First-principles data

Calculations on alpha-titanium (+0.8% (0001) biaxial strain) with PBEsol (remark: without LO-TO splitting) yield a maximum zone-center phonon frequency (no LO-TO splitting) of 198 cm⁻¹.
Calculations on InI (indium monoiodide) (space group Cmcm, orthorhombic) (under 2 GPa pressure) with PET-OMAD-S (machine-learned potential) (remark: without LO-TO splitting) yield a maximum zone-center phonon frequency (no LO-TO splitting) of 107 cm⁻¹.
With PET-OMAD-S (machine-learned potential), we obtain for KI (potassium iodide) (space group Fm-3m, cubic) (under 3 GPa pressure) (remark: without LO-TO splitting) a maximum zone-center phonon frequency (no LO-TO splitting) of 140 cm⁻¹. In the lab, KI (Fm-3m) shows a highest zone-centre phonon of 101 cm⁻¹ (film, far-infrared transmission).
Calculations on antifluorite dirhodium phosphide with PBEsol (remark: without LO-TO splitting) yield a maximum zone-center phonon frequency (no LO-TO splitting) of 336 cm⁻¹.
Calculations on tetragonal lanthanum carbide (space group I4/mmm, tetragonal) with r2SCAN (remark: without LO-TO splitting) yield a maximum zone-center phonon frequency (no LO-TO splitting) of 1690 cm⁻¹.
With PBEsol, we obtain for zinc-blende BP (space group F-43m) (+3% biaxial strain in the (001) plane) (remark: without LO-TO splitting) a maximum zone-center phonon frequency (no LO-TO splitting) of 777 cm⁻¹. Experimentally, unstrained BP (zinc blende, F-43m) has a highest zone-centre phonon of 794 cm⁻¹ (300 K, Raman scattering).
With PBE, we obtain for Al2CuIr (space group P4/mmm, tetragonal) (remark: without LO-TO splitting) a maximum zone-center phonon frequency (no LO-TO splitting) of 325 cm⁻¹.
Calculations on AlCl3 (aluminium trichloride) (space group R-3c, rhombohedral) with PBEsol (remark: without LO-TO splitting) yield a maximum zone-center phonon frequency (no LO-TO splitting) of 366 cm⁻¹.